When Zr3CoZn2 (P4/mmm) is calculated with DFT (PBEsol) (remark: not the ground state; doubtful), the density of states within about 0.2 eV of the Fermi level is 0.618 states/eV per atom. We ran r2SCAN meta-GGA on TiPSe (Immm) (on the lattice of ZrPSe) (remark: without LO-TO splitting) and found that its highest zone-center phonon is 268 cm⁻¹. We ran DFT (PBEsol) on AlB2N3 (No. 156) (+2% equibiaxial strain in (11-20)) and found that its lowest optical phonon at the zone centre (negative if imaginary) is 235.1 cm⁻¹, its mean lattice thermal conductivity at 300 K is 85.94 W/(m K), its lattice thermal conductivity across the c axis at 300 K is 96.94 W/(m K), its lattice thermal conductivity along the c axis at 300 K is 63.95 W/(m K) and its mean lattice thermal conductivity at 300 K with a single isotope of each element is 90.78 W/(m K). When Au3RbSi (No. 160) (+1.5% (11-20) biaxial strain, out-of-plane dimension fixed) is calculated with r2SCAN meta-GGA, the calculated band gap is 0.20 eV. When N4NbTi2Zr (No. 160) (at the lattice parameters of ZrTi2VN4) is calculated with r2SCAN meta-GGA, the mean distance to the nearest neighbour is 2.129 Å and the mean distance from the Nb site to its 6 nearest neighbours is 2.175 Å. When IrLa (No. 166) is calculated with HSE06 hybrid DFT, the volume is 30.8 Å³ per atom. When CaSrTe2 (No. 166) is calculated with DD-RSH-CAM, the calculated band gap is 2.67 eV. We ran RPA@r2SCAN on thallium tetrafluoroaluminate (TlAlF4) (No. 123) and found that its formation energy is -3.22 eV per atom. We ran MACE-MPA-0 (machine-learned potential) on β-NaFeO2-type zinc germanium dinitride (+2.25% equibiaxial strain in (001)) and found that its energy relative to the unstrained cell is 13.82 meV/atom and its mean in-plane stress, positive in tension is 7.936 GPa. When BiLa2O2 (No. 139) (+1.12% shear, axes [001] and [100]) is calculated with HSE06 hybrid DFT, the calculated band gap is 0.00 eV. Measurements on NNbO (P21/c) find an optical gap of 2.1 eV (at an unstated temperature, on a film). We ran HSE06 hybrid DFT on baddeleyite-type NNbO (+0.5% equibiaxial strain in (010)) and found that its calculated smallest direct gap is 3.012 eV, its energy relative to the unstrained cell is 0.800 meV/atom and its mean in-plane stress, positive in tension is 2.414 GPa. When magnesium fluorozirconate (MgZrF6) (No. 225) is calculated with DD-RSH-CAM, the calculated band gap is 14.10 eV.